According to PBE+D3(BJ), ordered Ga0.5Al0.5Sb (P-4m2, #115) has a volume of 28.9 Å^3/atom. According to DFT-PBEsol, WMo (R-3m) (at 12 GPa) has a volume of 15.3 Å^3/atom. According to PBE+D3(BJ), cubic CsO4Cl (F-43m) has a volume of 20.9 Å^3/atom. Experimentally, it has a volume of 21.01 Å³/atom (diffraction). At the PET-MAD-S 1.6 (machine-learned potential) level, w-boron nitride (+1.5% biaxial strain in the (0001) plane) shows a volume of 6.1 Å^3/atom. When unstrained BN (F-43m) is measured, the volume is 5.91 Å³/atom (diffraction). At the DFT-r2SCAN level, magnesium titanate (P4mm, #99) shows a volume of 12.4 Å^3/atom. In experiments on MgTiO3 (R-3), the volume is 10.26 Å³/atom (diffraction). According to PBE+U, Cr4CdCaO8 (Pmmn, #59) has a volume of 12.2 Å^3/atom. At the DFT-PBEsol level, CuAl2 (P-3m1, #164) (+0.5% uniaxial strain along [1-100]) shows a volume of 14.5 Å^3/atom. In the lab, unstrained CuAl2 (I4/mcm) shows a volume of 14.96 Å³/atom (diffraction). At the DFT-r2SCAN level, RuTa (R-3m, #166) shows a volume of 16.2 Å^3/atom. When RuTa (P4/mmm) is measured, the volume is 15.96 Å³/atom (diffraction). At the DFT-PBEsol level, zinc-blende BeS (F-43m) shows a volume of 14.2 Å^3/atom. At the AM05 level, Ta (Im-3m) shows a volume of 17.6 Å^3/atom. In the lab, it shows a volume of 18.06 Å³/atom (diffraction). According to DFT (LDA), BeZn3Hg3S7 (R3m) has a volume of 20.4 Å^3/atom. According to MACE-MPA-0 (machine-learned potential), gallium phosphide (R-3m, #166) (-1.5% biaxial strain in the (0001) plane) has a volume of 20.2 Å^3/atom. Measurements on unstrained GaP (F-43m) find a volume of 20.24 Å³/atom (diffraction). At the MACE-MPA-0 (machine-learned potential) level, YSi2 (P6/mmm) shows a volume of 19.3 Å^3/atom. In experiments on it, the volume is 17.53 Å³/atom (diffraction). At the AM05 level, BiAl2Ni4Sb (Pm, #6) (-1% uniaxial strain along [001]) shows a volume of 14.7 Å^3/atom. According to PBE+D3(BJ), VLiNBr (P-6m2, #187) (at 6 GPa) has a volume of 11.5 Å^3/atom. At the AM05 level, Pd2CaP2 (I4/mmm, #139) shows a volume of 16.3 Å^3/atom.